Simulation summary

YBiO3 (C2/c), at 300 K
functional: DFT (r2SCAN)
lattice thermal conductivity: 2.4 W/(m K)
lattice thermal conductivity κ_pure of isotopically pure material: 2.4 W/(m K)
lattice contribution to the thermal conductivity with 100 nm grains: 1.9 W/(m K)
phononic thermal diffusivity: 1.1 mm²/s
CV: 2.10 MJ/(m³ K)
Cv-weighted anharmonic phonon linewidth as % of frequency: 2.5

Ba6Y2W3O18 (R-3m), at 300 K
functional: DFT (r2SCAN)
lattice thermal conductivity: 1.9 W/(m K)
lattice thermal conductivity κ_pure of isotopically pure material: 1.9 W/(m K)
lattice contribution to the thermal conductivity with 100 nm grains: 1.7 W/(m K)
phononic thermal diffusivity: 0.85 mm²/s
CV: 2.27 MJ/(m³ K)
Cv-weighted anharmonic phonon linewidth as % of frequency: 3.0

BaGaSb (P3m1), at 600 K
functional: r2SCAN+rVV10
lattice thermal conductivity: 2.8 W/(m K)
lattice thermal conductivity κ_pure of isotopically pure material: 2.8 W/(m K)
lattice contribution to the thermal conductivity with 100 nm grains: 2.4 W/(m K)
phononic thermal diffusivity: 2.2 mm²/s
CV: 1.30 MJ/(m³ K)
Cv-weighted anharmonic phonon linewidth as % of frequency: 3.0

1T-PtSe2, at 300 K
functional: r2SCAN+rVV10
κL along a: 54 W/(m K)
LTC along the b-axis: 54 W/(m K)
phonon thermal conductivity parallel to c: 3.0 W/(m K)
experimental value: thermal conductivity 38.9 W/(m K) (in the basal plane, 42 nm thick flake, from Eg mode, optothermal Raman), thermal conductivity 4.6 W/(m K) (give or take 0.7, along c, at room temperature, by frequency-domain thermoreflectance, on a bulk crystal)

CaCrF4 (I4/mcm), at 600 K
functional: r2SCAN+U
lattice thermal conductivity: 2.5 W/(m K)
lattice thermal conductivity κ_pure of isotopically pure material: 2.5 W/(m K)
lattice contribution to the thermal conductivity with 100 nm grains: 2.2 W/(m K)
phononic thermal diffusivity: 0.82 mm²/s
CV: 3.07 MJ/(m³ K)
Cv-weighted anharmonic phonon linewidth as % of frequency: 6.5

Ba5Ti2N6 (P-1), at 600 K
functional: DFT (r2SCAN)
lattice thermal conductivity: 0.87 W/(m K)
lattice thermal conductivity κ_pure of isotopically pure material: 0.87 W/(m K)
lattice contribution to the thermal conductivity with 100 nm grains: 0.82 W/(m K)
phononic thermal diffusivity: 0.45 mm²/s
CV: 1.96 MJ/(m³ K)
Cv-weighted anharmonic phonon linewidth as % of frequency: 8.0

ThTa2O7 (C2/m), at 300 K
functional: DFT (r2SCAN)
lattice thermal conductivity: 2.9 W/(m K)
lattice thermal conductivity κ_pure of isotopically pure material: 2.9 W/(m K)
lattice contribution to the thermal conductivity with 100 nm grains: 2.5 W/(m K)
phononic thermal diffusivity: 1.2 mm²/s
CV: 2.51 MJ/(m³ K)
Cv-weighted anharmonic phonon linewidth as % of frequency: 5.2

ordered InSb0.5As0.5 (P-4m2), at 600 K
functional: r2SCAN+rVV10
κL along a: 5.3 W/(m K)
LTC along the b-axis: 5.3 W/(m K)
phonon thermal conductivity parallel to c: 4.7 W/(m K)

ordered Ba0.25Ca0.75Se (P63/mmc), at 600 K
functional: r2SCAN+rVV10
κL along a: 2.5 W/(m K)
LTC along the b-axis: 2.5 W/(m K)
phonon thermal conductivity parallel to c: 2.1 W/(m K)

Li2GeO3 (Cmc21), at 300 K
functional: DFT (r2SCAN)
lattice thermal conductivity: 13 W/(m K)
lattice thermal conductivity κ_pure of isotopically pure material: 13 W/(m K)
lattice contribution to the thermal conductivity with 100 nm grains: 7.9 W/(m K)
phononic thermal diffusivity: 4.7 mm²/s
CV: 2.78 MJ/(m³ K)
Cv-weighted anharmonic phonon linewidth as % of frequency: 1.4

NiSnF6 (R-3), at 600 K
functional: r2SCAN+U
κL along a: 3.0 W/(m K)
LTC along the b-axis: 3.0 W/(m K)
phonon thermal conductivity parallel to c: 4.4 W/(m K)

Hf2FeNiBi2 (I-42d), at 300 K
functional: DFT (r2SCAN)
lattice thermal conductivity: 16 W/(m K)
lattice thermal conductivity κ_pure of isotopically pure material: 16 W/(m K)
lattice contribution to the thermal conductivity with 100 nm grains: 9.5 W/(m K)
phononic thermal diffusivity: 7.9 mm²/s
CV: 2.01 MJ/(m³ K)
Cv-weighted anharmonic phonon linewidth as % of frequency: 0.69

MnGaSe3 (Pnma), at 600 K
functional: DFT (r2SCAN)
remark: metallic, and in good metals electrons carry most of the heat; the lattice part leaves out scattering by electrons, so may be too high
lattice thermal conductivity: 1.1 W/(m K)
lattice thermal conductivity κ_pure of isotopically pure material: 1.1 W/(m K)
lattice contribution to the thermal conductivity with 100 nm grains: 0.90 W/(m K)
phononic thermal diffusivity: 0.69 mm²/s
CV: 1.66 MJ/(m³ K)
Cv-weighted anharmonic phonon linewidth as % of frequency: 6.1

ordered BeTe0.5S0.5 (I-42d), at 600 K
functional: DFT (r2SCAN)
κL along a: 13 W/(m K)
LTC along the b-axis: 13 W/(m K)
phonon thermal conductivity parallel to c: 15 W/(m K)

Ho3GaO6 (Cmc21), at 600 K
functional: DFT (r2SCAN)
lattice thermal conductivity: 3.1 W/(m K)
lattice thermal conductivity κ_pure of isotopically pure material: 3.1 W/(m K)
lattice contribution to the thermal conductivity with 100 nm grains: 2.3 W/(m K)
phononic thermal diffusivity: 1.0 mm²/s
CV: 2.99 MJ/(m³ K)
Cv-weighted anharmonic phonon linewidth as % of frequency: 4.0

AgRuTeO6 (P-31c), at 300 K
functional: DFT (r2SCAN)
lattice thermal conductivity: 5.8 W/(m K)
lattice thermal conductivity κ_pure of isotopically pure material: 5.8 W/(m K)
lattice contribution to the thermal conductivity with 100 nm grains: 4.4 W/(m K)
phononic thermal diffusivity: 2.4 mm²/s
CV: 2.42 MJ/(m³ K)
Cv-weighted anharmonic phonon linewidth as % of frequency: 1.5

rhombohedral Cr2S3 (R-3), at 600 K
functional: DFT (r2SCAN)
κL along a: 7.7 W/(m K)
LTC along the b-axis: 7.7 W/(m K)
phonon thermal conductivity parallel to c: 5.8 W/(m K)

LiMnPO4 (Cmcm), at 600 K
functional: r2SCAN+U
lattice thermal conductivity: 3.1 W/(m K)
lattice thermal conductivity κ_pure of isotopically pure material: 3.1 W/(m K)
lattice contribution to the thermal conductivity with 100 nm grains: 2.8 W/(m K)
phononic thermal diffusivity: 0.90 mm²/s
CV: 3.50 MJ/(m³ K)
Cv-weighted anharmonic phonon linewidth as % of frequency: 7.4

Cr2GaC (P63/mmc), at 600 K
functional: DFT (r2SCAN)
remark: metallic, and in good metals electrons carry most of the heat; the lattice part leaves out scattering by electrons, so may be too high
lattice thermal conductivity: 6.3 W/(m K)
lattice thermal conductivity κ_pure of isotopically pure material: 6.4 W/(m K)
lattice contribution to the thermal conductivity with 100 nm grains: 5.0 W/(m K)
phononic thermal diffusivity: 1.9 mm²/s
CV: 3.28 MJ/(m³ K)
Cv-weighted anharmonic phonon linewidth as % of frequency: 1.8

HgZnTe2 (R3m), at 300 K
functional: r2SCAN+rVV10
κL along a: 1.7 W/(m K)
LTC along the b-axis: 1.7 W/(m K)
phonon thermal conductivity parallel to c: 1.0 W/(m K)

ZnBeS2 (P3m1), at 300 K
functional: DFT (r2SCAN)
lattice thermal conductivity: 27 W/(m K)
lattice thermal conductivity κ_pure of isotopically pure material: 29 W/(m K)
lattice contribution to the thermal conductivity with 100 nm grains: 12 W/(m K)
phononic thermal diffusivity: 13 mm²/s
CV: 2.02 MJ/(m³ K)
Cv-weighted anharmonic phonon linewidth as % of frequency: 0.76

Y2SnSe4 (C2/m), at 300 K
functional: r2SCAN+rVV10
κL along a: 0.89 W/(m K)
LTC along the b-axis: 1.4 W/(m K)
phonon thermal conductivity parallel to c: 0.96 W/(m K)

AgMgGaSe3 (Cm), at 300 K
functional: r2SCAN+rVV10
κL along a: 1.2 W/(m K)
LTC along the b-axis: 2.0 W/(m K)
phonon thermal conductivity parallel to c: 1.3 W/(m K)

Cd2ZnSe3 (Imm2), at 300 K
functional: r2SCAN+rVV10
lattice thermal conductivity: 5.1 W/(m K)
lattice thermal conductivity κ_pure of isotopically pure material: 5.2 W/(m K)
lattice contribution to the thermal conductivity with 100 nm grains: 2.6 W/(m K)
phononic thermal diffusivity: 3.4 mm²/s
CV: 1.51 MJ/(m³ K)
Cv-weighted anharmonic phonon linewidth as % of frequency: 2.3
experimental value: Cd2ZnSe3 (alloy, P63mc): thermal conductivity 2.449 W/(m K) (295 K, photopyroelectric diffusivity and effusivity)

Cu2CdIn2Se5 (Cm), at 300 K
functional: r2SCAN+rVV10
κL along a: 4.5 W/(m K)
LTC along the b-axis: 4.7 W/(m K)
phonon thermal conductivity parallel to c: 4.3 W/(m K)

La2Ag2O2TeSe (P4mm), at 300 K
functional: DFT (r2SCAN)
lattice thermal conductivity: 1.4 W/(m K)
lattice thermal conductivity κ_pure of isotopically pure material: 1.4 W/(m K)
lattice contribution to the thermal conductivity with 100 nm grains: 1.2 W/(m K)
phononic thermal diffusivity: 0.76 mm²/s
CV: 1.81 MJ/(m³ K)
Cv-weighted anharmonic phonon linewidth as % of frequency: 6.9

AlSb (P42/mnm), at 300 K
functional: r2SCAN+rVV10
κL along a: 15 W/(m K)
LTC along the b-axis: 15 W/(m K)
phonon thermal conductivity parallel to c: 22 W/(m K)
experimental value: AlSb (zincblende, F-43m): thermal conductivity 0.56 W/(cm K) (polycrystal, 300 K, large grain), thermal conductivity 0.56 W/(cm K) (300 K)

InSbS3 (Pnma), at 300 K
functional: r2SCAN+rVV10
LTC along the b-axis: 2.5 W/(m K)

K2CdCr2O8·2H2O (P-1), at 300 K
functional: DFT (r2SCAN)
κL along a: 1.4 W/(m K)
LTC along the b-axis: 1.5 W/(m K)
phonon thermal conductivity parallel to c: 1.3 W/(m K)

TlHgAsS3 (Cmce), at 300 K
functional: r2SCAN+rVV10
κL along a: 0.51 W/(m K)
LTC along the b-axis: 0.62 W/(m K)
phonon thermal conductivity parallel to c: 0.33 W/(m K)

CdInSbS (R3m), at 300 K
functional: r2SCAN+rVV10
lattice thermal conductivity: 6.9 W/(m K)
lattice thermal conductivity κ_pure of isotopically pure material: 7.0 W/(m K)
lattice contribution to the thermal conductivity with 100 nm grains: 3.2 W/(m K)
phononic thermal diffusivity: 5.2 mm²/s
CV: 1.32 MJ/(m³ K)
Cv-weighted anharmonic phonon linewidth as % of frequency: 1.7

β-LaSc3(BO3)4, at 300 K
functional: DFT (r2SCAN)
lattice thermal conductivity: 2.8 W/(m K)
lattice thermal conductivity κ_pure of isotopically pure material: 2.9 W/(m K)
lattice contribution to the thermal conductivity with 100 nm grains: 2.7 W/(m K)
phononic thermal diffusivity: 1.2 mm²/s
CV: 2.38 MJ/(m³ K)
Cv-weighted anharmonic phonon linewidth as % of frequency: 2.6
experimental value: LaSc3(BO3)4 (monoclinic, C2/c): thermal conductivity 3.2 W/(m K) (single crystal, 300 K, undoped)